[HSE06] Br5 Rb1 (P4bm, #100): calculated E_g = 1.98 eV
[HSE06] Ag1 B1 Pb2 S4 (Amm2, #38): calculated E_g = 1.91 eV
[r2SCAN+rVV10] Cs2CaMgBi2 (Pccm): calculated E_g = 1.31 eV
[HSE06+D3] CdZnCl4 (P2/m): calculated E_g = 5.01 eV
[DD-RSH-CAM with spin-orbit coupling] Hf1 O3 Pb1 (R3c, #161): calculated E_g = 4.23 eV; vs experiment: Hf1 O3 Pb1 (perovskite, Pbam): band gap 3.4 eV (optical measurement)
[r2SCAN] Co1 Sb1 Se1 (P2/m, #10): calculated E_g = 0.00 eV
[HSE06] Cs1 I3 Sn1 (R-3, #148): calculated E_g = 3.49 eV
[HSE06] Rb2SiF6 (P-3m1): calculated E_g = 9.67 eV
[PBE] O1 Sn1 (P63/m, #176): calculated E_g = 1.93 eV; vs experiment: O1 Sn1 (P4/nmm): band gap 0.7 eV
[r2SCAN] CsMg2F5 (I41md): calculated E_g = 6.49 eV
[r2SCAN+U] Cr1 F6 Rb2 Sc1 (Fm-3m, #225): calculated E_g = 0.31 eV
[HSE06+D3] Br1 Lu1 O1 (R-3m, #166): calculated E_g = 5.06 eV
[r2SCAN+U+rVV10] C2 Cr1 O10 Sr4 Zn1 (C2, #5): calculated E_g = 2.67 eV
[r2SCANh] O6 Si2 Ti1 (P43212, #96): calculated E_g = 5.86 eV
[r2SCAN] Ca1 Pd2 Si1 (Pnma, #62): calculated E_g = 0.00 eV
[HSE06] La1 Sb1 Te1 (Pnma, #62): calculated E_g = 0.43 eV
[r2SCAN] Cu1 Na2 Sb1 (Cmcm, #63): calculated E_g = 0.71 eV
[HSE06] β-HfNI: calculated E_g = 1.76 eV
[r2SCAN] NaCrAs (P4/nmm): calculated E_g = 0.00 eV
[PBE] Ge1 Li1 Pt1 Y1 (F-43m, #216): calculated E_g = 0.41 eV
[HSE06] Ba1 Cu1 F1 Te1 (P4/nmm, #129): calculated E_g = 1.94 eV; vs experiment: band gap 2.3 eV
[HSE06] Al1 F6 Sc1 (Fm-3m, #225): calculated E_g = 9.20 eV
[HSE06] Ag2 Cs1 Te2 Tl1 (P-3m1, #164): calculated E_g = 1.16 eV
[HSE06] K1 Na1 Rb1 Sb1 (F-43m, #216): calculated E_g = 1.44 eV
[HSE06] Cu2 Na4 S3 (Cm, #8): calculated E_g = 2.78 eV
[HSE06] Bi2AuO2I3 (Cmme): calculated E_g = 0.57 eV
[HSE06] Tl2Hg3S4 (C2): calculated E_g = 1.51 eV; vs experiment: Tl2Hg3S4 (C2/c): optical gap 2.05 eV (at an unstated temperature)
[HSE06] Li3 P1 (Fm-3m, #225): calculated E_g = 2.15 eV
[G0W0 with spin-orbit coupling] ZnTaO3F (Pc): calculated E_g = 5.73 eV
[r2SCAN] LaYBrCl2 (C2/m): calculated E_g = 0.45 eV
[HSE06] GaVF6 (R-3): calculated E_g = 3.73 eV
[PBE] F3 O1 Ta1 (Cmcm, #63): calculated E_g = 3.34 eV